Cs3RbPd2H8 (space group P-4) / MACE-MPA-0 (machine-learned potential) / polycrystalline transverse sound velocity: 1.320 km s⁻¹ / Θ_D (elastic): 153.0 K
LaScCu2 (space group Fm-3m) / HSE06 / theoretical electronic band gap: 0.00 eV
Ba2CN2F2 (space group P-3m1) / PET-MAD-S 1.6 (machine-learned potential) (remark: without LO-TO splitting) / highest Γ-point phonon frequency: 2047 cm⁻¹
NaPS2 (space group C2/c) / DSH / theoretical electronic band gap: 2.38 eV
MgSn (space group P-6m2) / MS2 / cell volume per atom: 23.7 Å^3/atom
LaRh2Zn3 (space group P6/mmm) / PBEsol / density of electronic states g(E) within roughly 0.4 eV on either side of the Fermi level: 0.563 states/eV per atom
β-MoGe2, -1.2% [100] uniaxial strain / r2SCAN / density of electronic states g(E) within roughly 0.2 eV on either side of the Fermi level: 0.169 states/eV per atom / average Fermi velocity: 4.194 10⁵ m/s / E(ε) − E(0): 2.162 meV/atom / uniaxial tensile stress (negative in compression): -3.666 GPa
W3Ta (space group Pm-3n) / revTPSS / cell volume per atom: 16.6 Å^3/atom
Ca3MgTe4 (space group Pm-3m) / HSE06 (remark: doubtful: it includes the strain energy of another functional's geometry) / enthalpy of mixing ΔH_mix from the Fm-3m end members CaTe and MgTe: 38.48 meV/atom
alpha-MgCl2 / SevenNet-l3i5+D3(BJ) (machine-learned potential) / cell volume per atom: 22.0 Å^3/atom [observed: volume 21.88 Å³/atom (diffraction)]
Nb5VIn2 (space group I4/mmm) / r2SCAN / density of electronic states g(E) within roughly 0.2 eV on either side of the Fermi level: 0.557 states/eV per atom
LiMgPtAs (space group F-43m) / HSE06 / lowest zone-centre optic mode frequency (negative when imaginary): 18.69 cm⁻¹
MgZn2SSe2 (space group P3m1) / r2SCAN (remark: without LO-TO splitting) / highest Γ-point phonon frequency: 306 cm⁻¹
W2Mo4RuAg (space group Pmmm) / PET-OMAD-S (machine-learned potential) / G_H: 81.37 GPa / Young's modulus (Voigt–Reuss–Hill average): 221.0 GPa / isotropic Poisson ratio (VRH): 0.358 / isotropic aggregate V_P: 5.318 km s⁻¹ / polycrystalline transverse sound velocity: 2.500 km s⁻¹ / Θ_D (elastic): 337.4 K
ScMgLa2 (space group Pmm2) / r2SCAN / formation energy: 0.05 eV/atom
YPdAg4 (space group F-43m), at the lattice parameters of CaPdAg4 / PBEsol / theoretical electronic band gap: 0.00 eV